stetindite (CeSiO4): theory against experiment

### Formation energy
| source | value | notes |
|---|---|---|
| HSEsol | -3.283 eV/atom | calculated |
| DFT (PBEsol) | -3.185 eV/atom | calculated |
| r2SCAN meta-GGA | -3.347 eV/atom | calculated |
| HSE06 hybrid DFT | -3.177 eV/atom | calculated |
| r2SCAN+U | -3.426 eV/atom | calculated |
| MACE-MPA-0 (machine-learned potential) | -3.262 eV/atom | calculated |
| r2SCAN+rVV10 | -3.391 eV/atom | calculated |
| SevenNet-l3i5 (machine-learned potential) | -3.1 eV/atom | calculated |
| DFT (PBE) | -3.108 eV/atom | calculated |
| r2SCAN0 | -3.363 eV/atom | calculated |
| experiment | -1972 kJ/mol, or -3.406 eV/atom | formation enthalpy, powder, 298 K, oxide melt solution calorimetry |

### Bulk modulus
| source | value | notes |
|---|---|---|
| DFT (PBE) | 147 GPa | calculated |
| r2SCAN+U | 169 GPa | calculated |
| HSE06 hybrid DFT | 177 GPa | calculated |
| AFQMC on the volume (with the RPA's size correction and r2SCAN's curve) | 192.7 GPa | calculated |
| r2SCAN meta-GGA | 168 GPa | calculated |
| r2SCAN+rVV10 | 174 GPa | calculated |
| experiment | 171 GPa | zircon, powder, 300 K, high-pressure synchrotron XRD |

### Lattice constant a
| source | value | notes |
|---|---|---|
| HSE06 hybrid DFT | 6.961 Å | calculated |
| r2SCAN meta-GGA | 6.989 Å | calculated |
| DFT (PBE) | 7.054 Å | calculated |
| experiment | 6.96 Å | zircon, powder, 300 K, high-pressure synchrotron XRD |
| experiment | 6.956 Å | diffraction |

### Lattice constant c
| source | value | notes |
|---|---|---|
| HSE06 hybrid DFT | 6.194 Å | calculated |
| r2SCAN meta-GGA | 6.242 Å | calculated |
| DFT (PBE) | 6.277 Å | calculated |
| experiment | 6.213 Å | zircon, powder, 300 K, high-pressure synchrotron XRD |
| experiment | 6.199 Å | 295 K, synchrotron powder XRD |
| experiment | 6.195 Å | diffraction |

### Volume
| source | value | notes |
|---|---|---|
| AFQMC on the volume (with the RPA's size correction and r2SCAN's curve) | 12.49 Å³/atom | calculated |
| r2SCAN+U | 12.71 Å³/atom | calculated |
| DFT (PBEsol) | 12.63 Å³/atom | calculated |
| DFT (PBE) | 13.02 Å³/atom | calculated |
| r2SCAN0 | 12.37 Å³/atom | calculated |
| HSE06 hybrid DFT | 12.51 Å³/atom | calculated |
| HSEsol | 12.27 Å³/atom | calculated |
| r2SCAN+rVV10 | 12.61 Å³/atom | calculated |
| r2SCAN meta-GGA | 12.71 Å³/atom | calculated |
| MACE-MPA-0 (machine-learned potential) | 13.04 Å³/atom | calculated |
| SevenNet-l3i5 (machine-learned potential) | 13.02 Å³/atom | calculated |
| experiment | 12.49 Å³/atom | diffraction |